First-principles data

## tetragonal TlAl₂CAs in P4mm, no. 99
rev-vdW-DF2 results
formation energy: 0.12 eV per atom

## tetragonal perovskite BaTiO₃, uniaxial strain ε = -1% along [001]
DFT-HSE06 results
theoretical band gap: 3.22 eV
experimental value: BaTiO3 (P4mm): band gap 3.2 eV (undoped)

## fergusonite YNbO₄
HSE06@PBE results
theoretical smallest direct gap: 5.754 eV
experimental value: band gap 4.4 eV (transmittance)

## gamma-Si₃N₄ in Fd3̄m, no. 227
DFT-PBEsol results
theoretical smallest direct gap: 3.313 eV
experimental value: band gap 4.8 eV (cubic spinel, powder, soft X-ray absorption and emission spectroscopy)

## orthorhombic PtNi₅Si₃ in Amm2, no. 38
DFT-r2SCAN results
remark: doubtful: it relaxed to a cell whose proportions differ from the given one's by over 8%
volume: 11.7 Å³ per atom

## MoGe in P213, on the lattice of RuGe
DFT-PBEsol results
density of states within about 0.2 eV of the Fermi level: 0.674 states/eV per atom

## rhombohedral InGaO₃ in R3̄, no. 148, biaxially strained by +1.6% in the (0001) plane
PW91 results
volume: 11.8 Å³ per atom
experimental value: unstrained InGaO3 (P63/mmc): volume 11.42 Å³/atom (diffraction)

## monoclinic La₂TaNbO₈ in P2, no. 3
DFT-PBEsol results
volume: 13.5 Å³ per atom

## trigonal SrGe₂Si₂ in P3̄m1, no. 164
DFT-r2SCAN results
lowest optical phonon at the zone centre (negative if imaginary): 108.8 cm⁻¹

## orthorhombic Ba₂SmCu₃O₇, biaxially strained by -1.2% in the (001) plane
MACE-MPA-0 (machine-learned potential) results
volume: 13.8 Å³ per atom
experimental value: unstrained Ba2SmCu3O7 (Pmmm): volume 13.57 Å³/atom (diffraction)

## BiInGa2O6 in R-3, R-3 order with 100% unlike pairs
DFT-PBE results
formation energy: -1.53 eV per atom

## orthorhombic SnHfSe₄ in Cmmm, no. 65
DFT-r2SCAN results
theoretical band gap: 0.00 eV